KTlCl4 (I41/a), +4.5% biaxial strain in the (100) plane, other dimensions held; GGA-PBEsol; calculated band gap 2.35 eV
rhombohedral InFe6Si (R-3m, no. 166), FM; LDA; calculated band gap 0.00 eV
trigonal Sn2PdNi2 (P3m1, no. 156), +1.5% (0001) biaxial strain, out-of-plane dimension fixed; r²SCAN; calculated band gap 0.00 eV
hexagonal AuAgK2Se2 (P-6m2, no. 187), at the lattice parameters of K2AgAuTe2; HSE06; calculated band gap 0.00 eV
cubic SnIr7 (Fm-3m, no. 225), +0.8% [110] uniaxial strain; r²SCAN; calculated band gap 0.00 eV
KAgHgS2 (C2/m); GW (G₀W₀@HSE06); calculated band gap 1.51 eV
orthorhombic V2NbGe6 (C222, no. 21), (010)-plane biaxial strain: -2.25%; r²SCAN; calculated band gap 0.00 eV
tetragonal NiNa2H4 (I4/mmm, no. 139); HSE06; calculated band gap 0.00 eV
cubic InAuZr (P-43m, no. 215); HSE06; calculated band gap 0.00 eV
orthorhombic SbF3 (Ama2, no. 40); evGW0@PBEsol; calculated band gap 7.12 eV; vs measured: optical gap 4.3 eV (UV-vis-NIR absorption edge)
IrCo4Ni2 (R3m), -3% biaxial strain in the (0001) plane, other dimensions held; GGA-PBEsol; calculated band gap 0.00 eV
orthorhombic In4Rh6NbTi (Pmmm, no. 47); HISS; calculated band gap 0.00 eV
hexagonal Al3Zr2Hf2 (P6/mmm, no. 191), (0001)-plane biaxial strain: -1%; r²SCAN; calculated band gap 0.00 eV
tetragonal NbSbO5 (P4/nmm, no. 129), at the lattice parameters of NbVO5; sX-LDA; calculated band gap 3.83 eV
tetragonal SnMnTl2Te4 (I-42m, no. 121); PBEsol+SOC; calculated band gap 0.42 eV
cubic MnY2S4 (Fd-3m, no. 227), ε = +3% along [001], all other strain components zero; HSE06; calculated band gap 2.03 eV
C16H12N8Se2 (P-1); SOGGA; calculated band gap 1.91 eV
tetragonal IrBa2O4 (I4/mmm, no. 139), (001)-plane biaxial strain: +2%; LDA; calculated band gap 0.00 eV; vs measured: IrBa2O4 (I4/mmm): band gap 0.11 eV (film, 295 K, optical absorption edge)
CuS2C2O6F6 (P-1), -0.5% uniaxial strain along [010]; PBEsol+DMFT; calculated band gap 5.10 eV
tetragonal Al2Ag2TaGe (I4/mmm, no. 139); HSE06; calculated band gap 0.00 eV
rhombohedral Hg4Cd3STe6 (R3m, no. 160); GGA-PBEsol; calculated band gap 0.00 eV
orthorhombic Co4Ir3 (Immm, no. 71), under 3 GPa; GGA-PBEsol; calculated band gap 0.00 eV
rhombohedral CrZr4N5 (R-3m, no. 166), +3.6% [0001] uniaxial strain; r²SCAN; calculated band gap 0.00 eV
tetragonal AsH4Br (P4/nmm, no. 129), at the lattice parameters of PH4Br; DD-RSH-CAM; calculated band gap 6.01 eV